First-principles data

| Compound | Space group | System | Theory | Remark | V/N [Å³ per atom] | expt. |
|---|---|---|---|---|---|---|
| Ti2NiCoO6 | R3, No. 146 | ε_[0001] = +1%, uniaxial | MACE-MPA-0 (machine-learned potential) | - | 10.6 | - |
| Heusler Co2MnSi | Fm-3m, No. 225 | pressure: 2.5 GPa | DFT-PBE | - | 11.1 | Co2MnSi (Fm-3m) at ambient pressure: volume = 11.09 Å³/atom (diffraction) |
| zinc-blende BiGa | F-43m, No. 216 | - | DFT-PBE | - | 33.6 | - |
| ZnPb2Br6 | I4/mmm, No. 139 | - | r2SCAN+rVV10 | - | 28.0 | - |
| NbGe2 | I4/mmm, No. 139 | relaxed from the MoSi2 structure type | PET-OMAD-S (machine-learned potential) | - | 16.0 | - |
| Ga6PAs2Sb3 | Pm, No. 6 | - | DFT-PBEsol | - | 25.1 | - |
| ordered Sn0.5Ge0.5 | R3m, No. 160 | biaxially strained by +1% in the (0001) plane | PET-MAD-S 1.6 (machine-learned potential) | - | 29.6 | - |
| WZrN2 | R-3m, No. 166 | - | PET-OMat-S (machine-learned potential) | - | 11.1 | - |
| Ba3HfZr2O9 | Cmmm | +0.5% biaxial strain in the (001) plane | PET-OMAD-S (machine-learned potential) | - | 14.6 | - |
| Ti2SrSnO6 | P4mm, No. 99 | - | MACE-MPA-0+D3(BJ) (machine-learned potential) | doubtful: it relaxed to a cell whose proportions differ from the given one's by over 8% | 12.5 | - |
| GeSn2N4 | I-42d, No. 122 | pressure: 16 GPa | r2SCAN+rVV10 | - | 11.5 | - |
| SnInAg7Au | Pm, No. 6 | - | MACE-MPA-0 (machine-learned potential) | - | 19.6 | - |
| NiIrRu2 | P2/m, No. 10 | pressure: 5 GPa | DFT-PBEsol | - | 12.7 | - |
| GaAlSc2O6 | R3, No. 146 | biaxially strained by +2.4% in the (0001) plane | DFT-PBE | - | 10.8 | - |
| ScYN2 | P3m1, No. 156 | ε_[0001] = +2%, uniaxial | DFT-PBE | - | 13.3 | - |
| Ga8P5As3 | Pm | - | GFN1-xTB (tight binding) | - | 23.0 | - |
| CrBaSb2 | I4/mmm, No. 139 | ε_[001] = +0.8%, uniaxial | PET-OMat-S (machine-learned potential) | - | 31.3 | - |
| rutile GeO2 | - | - | WC | - | 9.7 | volume = 9.21 Å³/atom (diffraction) |
| 2H-GaSb | - | ε_[0001] = -0.5%, uniaxial | DFT-PBE | - | 29.9 | - |
| SnBaO2S | P4/mmm, No. 123 | pressure: 3 GPa | DFT-PBEsol | - | 17.2 | - |
| delta-VN | - | - | GFN1-xTB (tight binding) | - | 8.3 | volume = 8.82 Å³/atom (293 K, diffraction) |
| CaPd2Ge2 | I4/mmm | - | DFT-PBE | - | 19.3 | - |
| GaYN2 | R-3m, No. 166 | - | DFT-r2SCAN | - | 12.0 | - |
| TiGeO4 | Pmmm, No. 47 | ε_[100] = +2%, uniaxial | rigid-ion Morse (force field) | - | 10.0 | - |
| PbGe7 | P3m1 | at 3 GPa | DFT-PBEsol | - | 23.7 | - |
| Ge3Si7 | Cm | -2% biaxial strain in the (100) plane | Tersoff (force field) | - | 20.2 | - |
| rock-salt RbI | - | pressure: 1.5 GPa | DFT-PBE | - | 46.9 | RbI (Fm-3m) at ambient pressure: volume = 49.21 Å³/atom (diffraction) |
| Al4GaP3As2 | Imm2, No. 44 | biaxially strained by +2% in the (001) plane | CHGNet 0.3.0 (machine-learned potential) | - | 22.0 | - |
| ordered Mg0.5Zn0.5Se | R3m, No. 160 | pressure: 3 GPa | DFT-r2SCAN | - | 23.3 | - |
| GeSi2 | I-4m2, No. 119 | - | r2SCAN+rVV10 | - | 20.8 | - |
| FePtRbF5 | Imma, No. 74 | - | PBE+U | - | 16.9 | - |
| AlCuAg | I4mm, No. 107 | pressure: 16 GPa | MACE-MPA-0 (machine-learned potential) | - | 13.1 | - |